Simulation summary

Task: estimate the r2SCAN meta-GGA result for Ru8Al15Sb [C2] (remark: doubtful: the moment doesn't fit the electron count, so bands are partly filled on this k-mesh).
Answer: largest spin moment on one atom 0.299 μB

Task: estimate the HSEsol result for MgV2O4 [I41/amd].
Answer: largest spin moment on one atom 1.792 μB
Experiment gives it an ordered moment of 0.7 μB (for V, neutron diffraction).

Q: What does rev-vdW-DF2 give for an As dopant on an O site (3-fold site) in M-yttrium tantalate [C2/c, no. 15] (1/16 substitution) (remark: doubtful: differences from other cells or methods may come from unequal k-meshes, smearings or other settings)?
A: The largest spin moment on one atom is 0.244 μB.

Q: What does r2SCAN0 give for MnBi2Te4 [P-1] (remark: not the ground state)?
A: The largest spin moment on one atom is 4.720 μB.
In experiments on MnBi2Te4 (R-3m), the ordered moment is 4.04 μB (for Mn, 10 K, neutron powder diffraction).

Task: estimate the EV93 result for Cs2RbFeF6 [Fm-3m].
Answer: largest spin moment on one atom 4.194 μB

Task: estimate the HSE06 hybrid DFT result for a neutral interstitial O atom in Rh9Co2Zn [P4/mmm, no. 123] (calculated in a cell of 48 atoms).
Answer: largest spin moment on one atom 2.452 μB

Q: What does mBEEF give for an ultrathin sheet of vanadium disulfide [Cmce, no. 64] (layer count 2)?
A: The largest spin moment on one atom is 1.119 μB.

Q: What does r2SCAN meta-GGA give for Ti substituting for Zr in ZrHg [P4/mmm] (1 in 16)?
A: The largest spin moment on one atom is 1.354 μB.

Q: What does HLE16 give for the (010) surface of Fe2P2O7 [C2/m] (4.0 Å film)?
A: The largest spin moment on one atom is 3.577 μB.

Task: estimate the DFT (PBEsol) result for a S dopant on a Cl site (site 2 of 2) in rubidium chloride [R3m, no. 160] (doped with 7.14% sulfur) (remark: doubtful: differences from other cells or methods may come from unequal k-meshes, smearings or other settings).
Answer: largest spin moment on one atom 0.803 μB

Task: estimate the r2SCAN meta-GGA result for a W dopant on a Si site in akimotoite (magnesium metasilicate) (1/8 substitution) (remark: doubtful: differences from other cells or methods may come from unequal k-meshes, smearings or other settings).
Answer: largest spin moment on one atom 1.053 μB

Q: What does WC give for Mg6VZnO8 [P4/mmm, no. 123]?
A: The largest spin moment on one atom is 2.600 μB.